DFT results

Compound, Symmetry, System, Method, Remark, Result, measured
NbTaAl2N4O2, "P1, no. 1", -1% biaxial strain in the (001) plane, DFT (PBE), -, hole conductivity effective mass (directional harmonic mean) 2.140 mₑ; strain energy per atom 1.633 meV atom⁻¹; avg. in-plane stress (+ = tension) -1.473 GPa, -
Ag6HgCl8, "Fm-3m, no. 225", -, DFT (PBEsol), -, hole conductivity effective mass (directional harmonic mean) 0.677 mₑ, -
Cu4Mg4S5Se3, "R3m, no. 160", -, PET-OMat-S (machine-learned potential), without LO-TO splitting, ω_max(Γ) 367 cm^-1, -
InP, "P-6m2, no. 187", -, DFT (PBE), -, "aggregate compressional wave velocity VP 4.092 km s⁻¹; speed of sound (shear waves, polycrystal) 1.974 km s⁻¹; θD from the mean sound velocity 235.4 K", "InP (F-43m): longitudinal speed of sound 5.16 km/s, transverse speed of sound 3.08 km/s; InP (zincblende, F-43m): Debye temperature 321 K (300 K)"
Na6Sn2S7, C2/c, -2.25% biaxial strain in the (100) plane, DFT (PBE), -, cell length a 9.914 Å; b 10.60 Å; unit cell dimension c 15.04 Å; calculated density 2.609 g/cc; average nearest-neighbor distance ⟨dNN⟩ 2.579 Å; smallest first-neighbour distance of tin 2.384 Å, "Na6Sn2S7 (C2/c): a = 9.395, b = 10.719, c = 15.671 Å (structure determination, on the paper's own axes)"
CsAsI4, "Cmmm, no. 65", -, PET-MAD-S 1.6 (machine-learned potential), -, wavenumber of the lowest-lying optical phonon at the Brillouin zone centre (negative if imaginary) -71.85 cm^-1, -
HfSSe, C2/m, +1.5% shear strain between [010] and [001], PBE+D3(BJ), -, average nearest-neighbor distance ⟨dNN⟩ 2.576 Å; smallest first-neighbour distance of hafnium 2.537 Å; distance from Hf to its farthest first-shell neighbor 2.663 Å, -
Ga2InN3, "P3m1, no. 156", +2.4% uniaxial strain along [1-100], SCAN, -, hole conductivity effective mass (directional harmonic mean) 0.265 mₑ, -